Calculated properties

Task: estimate the DFT-r2SCAN result for Ag4SnP10 (space group R3m) (at 600 K).
Answer: phonon frequency at which cumulative κ_lat reaches 50% of the total 34 cm-1 and phonon frequency at which cumulative κ_lat reaches 90% of the total 135 cm-1

Q: What does DFT-r2SCAN give for hcp magnesium metal (space group P6_3/mmc)?
A: The superconducting critical temperature Tc at μ* = 0.10 is 0.00 K and the superconducting critical temperature Tc at μ* = 0.16 is 0.00 K.

Task: estimate the DFT-r2SCAN result for BaIr2P2 (space group I4/mmm).
Answer: frequency of the highest phonon mode 433 cm-1, phonon band center 190 cm-1, ΘD from the first moment of the phonon DOS 364 K, largest gap in the phonon spectrum 121 cm-1, zero-point vibrational energy (ZPVE) 35.3 meV per atom and constant-volume specific heat (Cv, 298 K) 0.195 J g⁻¹ K⁻¹
In the lab, it shows a Debye temperature of 292 K (ThCr2Si2-type tetragonal, ceramic, calorimetric, low-temperature specific heat).

Task: estimate the HSE06 with spin–orbit coupling result for electron transport in La2Li2Si3 (space group Cmcm).
Answer: maximum S²σ/τ at 300 K 9.1 ×10¹⁰ W/(m K² s), maximum S²σ/τ at 600 K 16 ×10¹⁰ W/(m K² s) and maximum S²σ/τ at 900 K 15 ×10¹⁰ W/(m K² s)

Task: estimate the DFT-r2SCAN result for Al3Y5C4 (space group P4/mbm).
Answer: ħω_p,a 1.9 eV and plasma frequency ωp along c 2.8 eV

Q: What does DFT-r2SCAN give for NbGe (space group P213)?
A: The pressure coefficient of the highest-frequency mode is 2.8 cm-1/GPa, the Grueneisen coefficient of the highest-lying vibrational mode is 1.63, the lowest mode gamma of vibrations at 50 cm-1 or higher is 1.0 and the B0 is 170 GPa.

Q: What does r²SCAN+U give for NiMg4O5 (space group C2/m)?
A: The rms displacement of Mg along the a axis at 298 K is 0.063 angstrom, the square root of the b-axis mean-square displacement of Mg at 298 K is 0.062 angstrom, the rms displacement of Mg along c at 298 K is 0.063 angstrom, the rms displacement of Ni along the a axis at 298 K is 0.058 angstrom, the square root of the b-axis mean-square displacement of Ni at 298 K is 0.058 angstrom and the rms displacement of Ni along c at 298 K is 0.058 angstrom.

Q: What does HSE06 with spin–orbit coupling give for holes in BaAg2ZrS4 (space group I222)?
A: The Seebeck coefficient α for a doping density of 1e+18/cm³ at 900 K is 524 μV K⁻¹, the Seebeck coefficient α for a doping density of 1e+19/cm³ at 900 K is 328 μV K⁻¹ and the Seebeck coefficient α for a doping density of 1e+20/cm³ at 900 K is 149 μV K⁻¹.

Task: estimate the r²SCAN+U result for Al2MnAsO8 (space group Cmmm) (at 300 K).
Answer: phonon frequency below which 50% of the heat is carried for a grain size of 100 nm 172 cm-1 and phonon frequency below which 90% of the heat is carried for a grain size of 100 nm 371 cm-1

Task: estimate the r²SCAN+U result for Cr2Ga4O9 (space group P-3c1) (at 600 K).
Answer: phonon frequency below which 50% of the heat is carried for a grain size of 100 nm 94 cm-1 and phonon frequency below which 90% of the heat is carried for a grain size of 100 nm 228 cm-1

Q: What does DFT-r2SCAN give for TiNaKO3 (space group C2/c) (at 600 K)?
A: The lattice thermal conductivity along the a axis is 1.7 W/m-K, the b-axis lattice thermal conductivity is 1.6 W/m-K and the lattice thermal conductivity along [001] is 3.3 W/m-K.

Q: What does r²SCAN and r²SCAN+rVV10 give for Sr2InSbS5 (space group Cmc21)?
A: The largest electronic linear electro-optic coefficient r^el is 0.64 pm/V.

Q: What does r²SCAN+rVV10 and r²SCAN give for BaYAgTe3 (space group P21/m)?
A: The electron polaron coupling constant α is 1.21, the electron polaron binding energy is 23 meV, the electron polaron effective mass is 0.54 m_e, the hole Fröhlich coupling constant is 1.34, the hole polaron binding energy is 25 meV and the effective mass of the hole polaron is 0.65 m_e.

Task: estimate the r²SCAN+rVV10 result for C8H8Br2CoN2S2 (space group C2/c) (remark: without LO-TO splitting).
Answer: maximum zone-center phonon frequency (no LO-TO splitting) 3478 cm-1

Q: What does r²SCAN+U give for V4SrO10 (space group P-1)?
A: The rms displacement of Sr along the a axis at 298 K is 0.098 angstrom, the square root of the b-axis mean-square displacement of Sr at 298 K is 0.089 angstrom, the rms displacement of Sr along c at 298 K is 0.100 angstrom, the rms displacement of V along the a axis at 298 K is 0.062 angstrom, the square root of the b-axis mean-square displacement of V at 298 K is 0.061 angstrom and the rms displacement of V along c at 298 K is 0.081 angstrom.

Q: What does DFT-r2SCAN give for GaAl3O6 (space group R-3) (at 600 K)?
A: The median mean free path of heat-carrying phonons is 33 nm, the v_median of heat-carrying phonons is 5.3 km/s and the median τ of heat-carrying phonons is 4.9 ps.